DFT results

- ilmenite KSbO3: r2SCAN meta-GGA electronic permittivity 3.02, lowest optical vibration at Γ 132 cm⁻¹, highest vibration at Γ, with the longitudinal shift 671 cm⁻¹
- Pb2ZnTe3 (R3m): r2SCAN meta-GGA formation energy -0.5 eV per atom
- AgAuS (silver gold sulfide) (Pbcm): r2SCAN+rVV10 magnetic moment 0.0 μB per atom
- Sc2Hf2O7 (scandium hafnium oxide) (Amm2): r2SCAN meta-GGA density 7.31 g/cm³, energy above competing phases 100 meV/atom, cohesive energy 7.42 eV/atom
- NaRh2P2 (sodium rhodium phosphide) (Amm2): r2SCAN meta-GGA formation energy -0.7 eV per atom
- Ni2NbBO6 (Pnma): r2SCAN meta-GGA largest atomic moment 1.63 μB, magnetisation 0.00 T, lead of parallel spins over the best other order -3 meV per magnetic atom
- Te2Se (C2): r2SCAN+rVV10 magnetic moment 0.0 μB per atom
- NaGaI2 (sodium gallium iodide) (Cmcm): r2SCAN+rVV10 lowest optical vibration at Γ -11 cm⁻¹, highest vibration at Γ, with the longitudinal shift 188 cm⁻¹
- Li2HfS3 (lithium hafnium sulfide) (R-3): r2SCAN+rVV10 magnetic moment 0.0 μB per atom
- Ba2CdAs2 (barium cadmium arsenide) (Cmc21), gap: HSE06, wavelength: 589, thickness: 500: r2SCAN+rVV10 with independent particles and HSE06's gap spread of the onset of absorption between polarisations 0.42 eV, absorption coefficient at 589 nm 9.00 per μm, limiting solar efficiency of a film 500 nm thick 26.4 %, electronic permittivity by independent particles 9.37
- Pb3IF5 (P4/nmm): DD-r2SCANH with spin-orbit coupling excess of the least direct gap over the band gap by DD-r2SCANH 0.00 eV
- NaNH2 (C2/c): r2SCAN+D3 volume 9 Å³ per atom; vs measured: NaNH2 (Fddd): volume 11.79 Å³/atom (diffraction)
- RbK(N3)2 (P4/nbm): r2SCAN meta-GGA magnetic moment 0.0 μB per atom
- Mg3SbCl3 (Pm-3m): HSE06 hybrid DFT calculated band gap 2.6 eV
- orthorhombic perovskite SrSnO3 (Pnma): r2SCAN meta-GGA calculated band gap 2.6 eV; vs measured: optical gap 4.06 eV (perovskite)
- Ti2CH (R-3m): GGA-PBE density 4.51 g/cm³, energy above competing phases 9 meV/atom, cohesive energy 5.87 eV/atom, states at Fermi level 0.58 per eV per atom